SnWS₃Se in P3m1, trigonal
functional: PBE+D3(BJ)
volume: 20.1 Å³ per atom

GeS, sheet, +1% biaxial strain in its plane
functional: MACE-MPA-0 (machine-learned potential)
remark: without LO-TO splitting
top optical phonon: 305 cm⁻¹

PdNi₂Si₃ in P4mm, tetragonal
functional: LDA
energy of formation: -0.53 eV per atom

SnO, nanosheet
functional: vdW-DF-cx
electron affinity: 3.08 eV

trigonal Se in P3221
functional: PBE+D3
bulk modulus: 20 GPa
expt.: bulk modulus 9.1 GPa (hexagonal, 298 K)

SnVS₄ in P6̄m2, hexagonal
functional: PBE+D3(BJ)
theoretical band gap: 0.00 eV

AgInSTe in I212121
functional: PBE+D3
bulk modulus: 49 GPa

monoclinic WO3 in P21/c
functional: PBEsol
volume: 13.7 Å³ per atom
expt.: volume 13.22 Å³/atom (diffraction)